Simulation summary

1. VNbO4 (space group P-4m2): SevenNet-l3i5 (machine-learned potential) atomic volume 10.4 A^3/atom
2. ordered GaTe₀.₂₅Se₀.₅S₀.₂₅ (space group P3m1): DFT-LDA atomic volume 24.3 A^3/atom
3. 39R-silicon carbide, under uniaxial strain of +1.5% in the [0001] direction: Tersoff (force field) atomic volume 10.5 A^3/atom; vs experimental value: unstrained SiC (P3m1): volume = 10.35 Å³/atom (diffraction)
4. BaSi₆N₈ (space group Imm2): PET-OMat-S (machine-learned potential) atomic volume 12.3 A^3/atom
5. Nb₂F (space group Fmmm): LAK atomic volume 17.0 A^3/atom
6. GeBiGaSe4 (space group I-4m2): DFT (PBE) atomic volume 25.5 A^3/atom
7. Sn₂OS (space group P-4m2): DFT-LDA atomic volume 20.7 A^3/atom
8. SiGe₂C (space group P-4m2), under uniaxial strain of +1.5% in the [100] direction: PET-MAD-S 1.6 (machine-learned potential) atomic volume 16.5 A^3/atom
9. ScAgS₂ (space group R3m): DFT (PBEsol) atomic volume 20.1 A^3/atom
10. Ti₂MoNbRu₄ (space group Pmmm), under biaxial strain of -1.2% in the (100) plane: r2SCAN meta-GGA atomic volume 14.6 A^3/atom
11. AgBeN (space group P21/c): PET-MAD-S 1.6 (machine-learned potential) atomic volume 11.6 A^3/atom
12. ordered Ga₁.₅Al₀.₅O₃ (space group Cm), under uniaxial strain of +0.8% in the [010] direction: GFN1-xTB (tight binding) atomic volume 11.1 A^3/atom
13. Ti₃SiO₈ (space group R-3): PET-OMat-S+D3(BJ) (machine-learned potential) atomic volume 9.0 A^3/atom
14. zinc-blende GaP (space group F-43m): GFN1-xTB (tight binding) atomic volume 22.5 A^3/atom; vs experimental value: volume = 20.24 Å³/atom (diffraction)
15. ordered Ti₀.₇₅Zr₀.₂₅O₂ (space group P-4m2): DFT (PBEsol) atomic volume 10.0 A^3/atom
16. BaSrZrRuO₆ (space group Pmmm): MACE-MPA-0 (machine-learned potential) atomic volume 14.1 A^3/atom
17. Y₂NBr₃ (space group Ibam), at 3 GPa: r2SCAN meta-GGA atomic volume 23.2 A^3/atom
18. GeSb₂S₄ (space group I-4m2), at 1 GPa: PET-MAD-S 1.6 (machine-learned potential) atomic volume 22.8 A^3/atom
19. W2SSe3 (space group P-6m2): DFT-LDA atomic volume 18.9 A^3/atom
20. HfMoCN (space group R3m): PET-OMat-S (machine-learned potential) atomic volume 11.2 A^3/atom
21. hcp titanium, under uniaxial strain of +1% in the [1-100] direction: r2SCAN meta-GGA atomic volume 17.4 A^3/atom; vs experimental value: unstrained Ti (P63/mmc): volume = 17.64 Å³/atom (diffraction)
22. ordered In₀.₇₅Ga₀.₂₅As (space group P3m1): MACE-MPA-0 (machine-learned potential) atomic volume 28.4 A^3/atom
23. C15b HfNi₅: DFT-LDA atomic volume 11.5 A^3/atom
24. gamma-TiCu (space group P4/nmm): EAM (force field) atomic volume 14.8 A^3/atom; vs experimental value: volume = 14.22 Å³/atom (diffraction)